{"formula": "Th3P4-type La₃S₄", "xc": "rev-vdW-DF2", "isotropic modulus of rigidity [GPa]": 34.8, "Young's modulus (isotropic average) [GPa]": 91.3, "ν_iso": 0.313, "single-crystal elastic constant C11 [GPa]": 130, "single-crystal elastic constant C12 [GPa]": 57.5, "single-crystal elastic constant C13 [GPa]": 57.5}
{"formula": "rhombohedral chromic bromide", "xc": "revPBE+D3", "remark": "D3 may have made this false; the highest of several in any direction", "zone-centre longitudinal optic mode frequency [cm-1]": 303}
{"formula": "phenakite (beryllium orthosilicate)", "experiment": "shear modulus = 98.9 GPa (phenacite, single crystal, 298 K, isotropic average), C11 = 341.9 GPa (phenacite, single crystal, 298 K), C12 = 148 GPa, C13 = 136 GPa", "xc": "vdW-DF-cx", "isotropic modulus of rigidity [GPa]": 93.8, "Young's modulus (isotropic average) [GPa]": 239, "ν_iso": 0.272, "single-crystal elastic constant C11 [GPa]": 304, "single-crystal elastic constant C12 [GPa]": 130, "single-crystal elastic constant C13 [GPa]": 82.9}
{"formula": "marcasite-type osmium diantimonide", "experiment": "formation enthalpy = -22.2 kJ/mol (powder, high-temperature direct synthesis calorimetry)", "xc": "LAK", "E_f [eV/atom]": 0.01}
{"formula": "Sr₄V₂O₄(Se₂O₅)(SeO₃)₄", "sg": "Fdd2, No. 43", "experiment": "band gap = 2.66 eV (powder, UV-vis diffuse reflectance)", "xc": "rev-vdW-DF2", "calculated band gap [eV]": 2.63}
{"formula": "cubic perovskite rubidium cobalt trifluoride", "experiment": "a = 4.13 Å", "xc": "revPBE+D3", "lattice constant a [Å]": 4.185}
{"formula": "A15 trivanadium silicide", "experiment": "a = 4.712 Å", "xc": "r²SCANh", "lattice constant a [Å]": 4.661}
{"formula": "2H-molybdenum(IV) selenide", "experiment": "C33 = 54.9 GPa (femtosecond pump-probe), C44 = 17.75 GPa (Raman spectroscopy), C66 = 71 GPa (single crystal, micro-Brillouin light scattering)", "xc": "rVV10", "single-crystal elastic constant C33 [GPa]": 53.8, "single-crystal elastic constant C44 [GPa]": 13.7, "single-crystal elastic constant C66 [GPa]": 59.5}
{"formula": "SrCd₂Sb₂", "sg": "P3̄m1, No. 164", "experiment": "volume = 30.04 Å³/atom (diffraction)", "xc": "GGA-PBEsol", "average volume per atom [Å³ per atom]": 29.6}
{"formula": "rock salt muriate of potash", "experiment": "longitudinal speed of sound = 3.88 km/s (sylvite), Debye temperature = 240 K (from measurements near half the Debye temperature)", "xc": "r²SCAN", "longitudinal wave velocity v_l [km s⁻¹]": 4.07, "θ_D [K]": 234}
{"formula": "scheelite-type sodium metaperiodate", "sg": "I4₁/a, No. 88", "experiment": "formation enthalpy = -429.28 kJ/mol, or -0.74153 eV/atom (298 K)", "xc": "r²SCAN, corrected for spin-orbit coupling", "E_f [eV/atom]": -0.68}
{"formula": "rubidium tetrachloroaurate(III) (RbAuCl₄)", "sg": "C2/c, No. 15", "experiment": "formation enthalpy = -614 kJ/mol (isoperibol solution calorimetry)", "xc": "HSE06+D3", "E_f [eV/atom]": -1.08}
{"formula": "Ba₃Ho₂P₄S₁₆", "sg": "Pbcn, No. 60", "experiment": "a = 19.088, b = 10.248, c = 12.565 Å (293 K, diffraction, on the paper's own axes)", "xc": "GGA-PBE", "cell parameter along the b axis [Å]": 10.419, "c-axis lattice parameter [Å]": 12.757}
{"formula": "CsCl-type thallium monochloride", "experiment": "formation enthalpy = -204 kJ/mol, or -1.06 eV/atom (CsCl type)", "xc": "HSE", "E_f [eV/atom]": -1.03}
{"formula": "CsErZnTe3", "sg": "Cmcm", "experiment": "a = 4.36, b = 16.706, c = 11.534 Å (153 K, diffraction, on the paper's own axes)", "xc": "r²SCAN", "cell parameter along the b axis [Å]": 17.104, "c-axis lattice parameter [Å]": 11.630}
{"formula": "Cu₂MgSiS₄", "sg": "Pmn2₁, No. 31", "xc": "revTPSS", "E_f [eV/atom]": -0.66}
{"formula": "EuIrGe₃", "sg": "I4mm, No. 107", "xc": "r²SCANh", "average volume per atom [Å³ per atom]": 19.7}
{"formula": "gadolinium orthovanadate (GdVO₄)", "sg": "I4₁/amd, No. 141", "xc": "RPBE", "isotropic modulus of rigidity [GPa]": 42.2, "Young's modulus (isotropic average) [GPa]": 112, "ν_iso": 0.324, "single-crystal elastic constant C11 [GPa]": 181, "single-crystal elastic constant C12 [GPa]": 34.6, "single-crystal elastic constant C13 [GPa]": 72.8}
{"formula": "CeIn3", "sg": "Pm-3m", "experiment": "volume = 25.80 Å³/atom (diffraction)", "xc": "revTPSS", "average volume per atom [Å³ per atom]": 24.7}
{"formula": "Ru₂VSi", "sg": "Fm3̄m, No. 225", "xc": "rVV10", "remark": "in its own antiferromagnetic order", "magnetic moment [μB per atom]": 0.00}
{"formula": "Zr₅Ge₃", "sg": "P6₃/mcm, No. 193", "xc": "vdW-DF3-opt2", "E_f [eV/atom]": -0.83}
{"formula": "orthorhombic heptachromium tricarbide", "experiment": "Cr7C3 (trigonal, P31c): cohesive energy = 5.35 eV per atom (atomization energy from thermochemical data at 298 K)", "xc": "r²SCAN", "binding energy per atom relative to free atoms [eV/atom]": 4.65}
{"formula": "corundum-type Mg4Ta2O9", "sg": "P-3c1", "xc": "GGA-PBEsol", "remark": "of the electrons alone, at long wavelengths", "refractive index (RI)": 1.97, "optical anisotropy Δn": 0.0210}
{"formula": "Cr5Ge3", "sg": "I4/mcm", "experiment": "a = 9.427, c = 4.786 Å (D8m)", "xc": "RPBE", "lattice constant a [Å]": 9.523, "c-axis lattice parameter [Å]": 4.827}
{"formula": "BaNd₂Ti₃O₁₀", "sg": "P2₁/m, No. 11", "xc": "r²SCANh", "remark": "it relaxed far from the starting structure", "E_f [eV/atom]": -3.58}
{"formula": "P-phase sodium metaniobate", "sg": "Pbcm, No. 57", "experiment": "band gap = 3.4 eV (photoconductivity)", "xc": "r²SCAN0", "calculated band gap [eV]": 5.03}
{"formula": "Ba₂In₂Se₅", "sg": "Pbca, No. 61", "xc": "r²SCAN0", "E_f [eV/atom]": -1.63}
{"formula": "PbBrF", "sg": "P4/nmm", "xc": "GGA-PBEsol", "isotropic modulus of rigidity [GPa]": 18.5, "Young's modulus (isotropic average) [GPa]": 49.1, "ν_iso": 0.324, "single-crystal elastic constant C11 [GPa]": 79.7, "single-crystal elastic constant C12 [GPa]": 43.4, "single-crystal elastic constant C13 [GPa]": 38.4}
{"formula": "K₂EuGeSe₅", "sg": "P2₁/c, No. 14", "xc": "HSEsol", "lattice constant a [Å]": 11.679, "cell parameter along the b axis [Å]": 9.950, "c-axis lattice parameter [Å]": 8.815, "∠(a, c) [degrees]": 90.96}
{"formula": "Li2SiO3", "sg": "Cmc21", "xc": "vdW-DF2", "calculated band gap [eV]": 5.17}
{"formula": "A15 triniobium germanide", "experiment": "a = 5.166 Å (β-W)", "xc": "LAK", "lattice constant a [Å]": 5.215}
{"formula": "Pb3Bi2S6", "sg": "Cmcm", "experiment": "a = 4.09, b = 13.58, c = 20.51 Å (diffraction, on the paper's own axes)", "xc": "optB86b-vdW", "lattice constant a [Å]": 4.096, "cell parameter along the b axis [Å]": 13.455, "c-axis lattice parameter [Å]": 20.709}